With DFT (r2SCAN), we obtain for the neutral V<sub>N</sub> defect in In<sub>2</sub>AlN<sub>3</sub> (Cmc2<sub>1</sub>) a change of the net moment by a vacancy of 0.00 μB.

Calculations on Sb<sub>2</sub>TeSe<sub>2</sub> (R-3m) with optB86b-vdW yield a net moment of 0.00 μB/atom.

Calculations on defect chalcopyrite manganese gallium selenide with DFT (r2SCAN) yield a net moment of 0.00 μB/atom.

With r²SCAN+rVV10, we obtain for AuIrSe<sub>4</sub> (P2/m) an energy of formation of -0.29 eV/atom.

Calculations on Cu3Au-type Pt<sub>3</sub>Pb with DFT (r2SCAN) yield a density of 19.19 g/cm³, an energy above competing phases of 37 meV/atom, a cohesive energy of 5.08 eV/atom and a states at Fermi level of 0.29 per eV per atom.

Calculations on HgZnSeS (R3m) with hybrid DFT (HSE06) yield an energy of formation of -0.58 eV/atom.

Calculations on CuAu-type InGaAs<sub>2</sub> with a search for surface states (r²SCAN) (remark: may differ on a face or cut of like energy) yield a calculated reach of empty surface states into the gap of 0.00 eV, a calculated reach of filled surface states into the gap of 0.00 eV and a calculated part of the gap that surface states fill of 0.00 eV.

Calculations on Ca<sub>3</sub>AlN<sub>3</sub> (P2<sub>1</sub>/c) with r²SCAN+rVV10 yield a volume of 14.4 Å³/atom.

In the lab, Mo2N (I41/amd) shows a volume of 11.76 Å³/atom (diffraction). With r²SCAN+rVV10, we obtain for Mo2N (I41/amd) a volume of 11.9 Å³/atom.

Calculations on the (001) surface of TlCu3S2 (C2/m) with r²SCAN+rVV10 yield an ionization energy of 3.57 eV.

With DFT (r2SCAN), we obtain for TaMo<sub>3</sub>B<sub>2</sub>C<sub>2</sub> (Amm2) a volume of 10.5 Å³/atom.

Calculations on a neutral O vacancy in Ti3O5 (C2/m) (O-rich) with r²SCAN+U yield a defect formation energy of 5.92 eV.

Calculations on Sc6GeS5 (C2/m) (compare: mixture) with RPBE yield a band gap in RPBE of 0.00 eV.

Calculations on interstitial S in PtSi64 (R-3m) with DFT (r2SCAN) yield a volume that one added S atom takes up of 16.8 Å³ and a change of the cell's net moment with one S atom added of 0.00 μB.

With DFT (r2SCAN), we obtain for La2Ni15In11 (Cm) a density of 8.83 g/cm³, an energy above competing phases of 30 meV/atom, a cohesive energy of 3.96 eV/atom and a states at Fermi level of 0.67 per eV per atom.

With r²SCAN+rVV10, we obtain for the (100) YbNiSb surface (F-43m) a surface energy of 1.30 J/m2.